Calculated properties

WMoGe2Si2 in P4mm, V substituting for W, 1 in 4 by PBEsol → unit-cell edge length a 3.242 Å, length of lattice vector c 8.015 Å, doped-site bond distance d_avg, averaged over the 10 nearest neighbours 2.630 Å, ΔV/V (per-atom volumes) -0.586 %
antiperovskite Na3OBr by PBEsol → unit-cell edge length a 4.549 Å, density 2.908 g/cm3, average nearest-neighbor distance 2.463 Å, average distance from Br to its 12 nearest neighbors 3.217 Å; vs measured: a = 4.562 Å (powder, synchrotron XRD)
TiPtSe2Te2 in P-3m1, No. 164, Al-on-Pt substitution (Al_Pt), site fraction 1/4 by r²SCAN+D3(BJ) → unit-cell edge length a 3.746 Å, length of lattice vector c 12.05 Å, doped-site bond distance d_avg, averaged over the 6 nearest neighbours 2.700 Å, ΔV/V (per-atom volumes) 1.105 %
SnPtTe4 in P2/m, Ga substituting for Sn, 1 in 4 by PBE+D3(BJ) → unit-cell edge length a 5.371 Å, cell length b 4.122 Å, length of lattice vector c 7.191 Å, doped-site bond distance d_avg, averaged over the 6 nearest neighbours 2.853 Å, ΔV/V (per-atom volumes) -1.689 %